Simulation summary

Co5IrNb2 (Amm2, orthorhombic) was studied in PET-OMat-S (machine-learned potential), where its enthalpy of formation equals -0.24 eV/atom.
TaW (Fd-3m, cubic) (lattice parameters set to WMo values) was studied in LDA, where its calculated band-gap energy equals 0.00 eV.
Within r2SCAN, AuCu2 (Immm, orthorhombic) is found to have a density of electronic states g(E) within roughly 0.2 eV on either side of the Fermi level of 0.262 states/eV per atom, a Fermi-surface average of v_F of 10.55 10⁵ m/s, an isotropic shear modulus μ (Hill approximation) of 40.24 GPa, a polycrystalline Young's modulus (Hill) of 111.3 GPa, a Hill-averaged Poisson ratio of 0.383 and a polycrystalline longitudinal sound velocity of 4.012 km/s.
Within PBEsol, Ga2Pt2ScZn2 (R-3m, rhombohedral) is found to have a bulk modulus of 137 GPa.
Within r2SCANh, ordered Ge0.25Si0.75 (P-4m2, tetragonal) (uniaxial strain ε = +0.8% along [100]) is found to have a calculated E_g^dir of 1.180 eV.
GeNiZr2 (P21/m, monoclinic) was studied in r2SCAN, where its enthalpy of formation equals -0.71 eV/atom.
Within r2SCAN+SOC, Zr6PtZn (Pm-3) is found to have an enthalpy of formation of -0.36 eV/atom.
Within r2SCAN, Ce3Ni2O6 (I4/mmm, tetragonal) (remark: doubtful) is found to have an enthalpy of formation of -2.81 eV/atom.
Within HSE06, Cs2S2Te (Cmc21, orthorhombic) is found to have a calculated band-gap energy of 2.13 eV.
In the lab, MgO4S (Cmcm) shows a volume of 11.03 Å³/atom (300 K, diffraction). Within PET-OMAD-S (machine-learned potential), α-MgO4S is found to have a cell volume per atom of 11.1 Å^3/atom.
Ge2TaTi3 (I4mm, tetragonal) was studied in optB88-vdW, where its density of electronic states g(E) within roughly 0.2 eV on either side of the Fermi level equals 0.772 states/eV per atom.
Within r2SCAN-L, Ag8Pd (I4/mmm, tetragonal) is found to have a cell volume per atom of 17.4 Å^3/atom.
Ca2CdH6 (Fm-3m, cubic) was studied in r2SCAN, where its electron effective mass m* equals 0.55 mₑ.
As measured, Ga2Te3 (defect zincblende, F-43m) has a band gap of 1.35 eV. Within Hartree-Fock, Ga2Te3 (I41md) is found to have a calculated band-gap energy of 6.89 eV.
Within r2SCAN+D3(BJ), Al2S3 (C2/m) (-1% biaxial strain in the (001) plane) (remark: without LO-TO splitting) is found to have a highest phonon wavenumber at q = 0 (without LO–TO splitting) of 557 cm^-1.
Within PBEsol, AgCdMg2Sn4Sr2 (C222, orthorhombic) is found to have an average nearest-neighbor distance around Cd (CN = 4) of 2.897 Å.